compound  symmetry  system  experiment  functional  magnetic moment per atom [μB per atom]
Mn$_2$NbTe$_6$  C2/m, monoclinic  -  -  vdW-DF-cx  0.48
Ti2VIr2CoAl2  P-4m2  P-4m2 order with 33% unlike pairs  -  PBEsol  0.31
B20-type manganese monogermanide  -  -1% biaxial strain parallel to (111)  unstrained MnGe (cubic B20 (FeSi type), P213): saturation moment per atom 1 μB (ceramic, high-field magnetisation)  r2SCAN  1.23
Ni$_7$Fe$_2$Mn$_5$  P4/mmm, tetragonal  +2.4% biaxial strain parallel to (001)  -  PBEsol  2.00
AlB2-type CrB2  P6/mmm  +1.5% biaxial strain in the (0001) plane  -  PBEsol  0.11
Rb5RhTeO2  P4/mmm  -  -  LDA  0.22
Al$_3$AgMn$_2$  P4/mmm, tetragonal  -  -  PBEsol  0.68
ZnIrCrTi  F$\bar{4}$3m, cubic  -3% axial strain along [001] at fixed cross-section  -  r²SCAN-L  0.74
monoclinic Cr$_5$Te$_8$  -  -  CrTe1.6 (alloy, C2/m): saturation moment per atom 0.9231 μB (saturation magnetization)  HSEsol  1.14
HgFe$_5$  Cmmm, orthorhombic  -  -  BLYP  2.02
GaAlNp  P6$_3$/mmc, hexagonal  -  -  PBEsol  1.18
CrBaS$_2$  P4/nmm, tetragonal  ↑↑↓↓  -  WC  0.00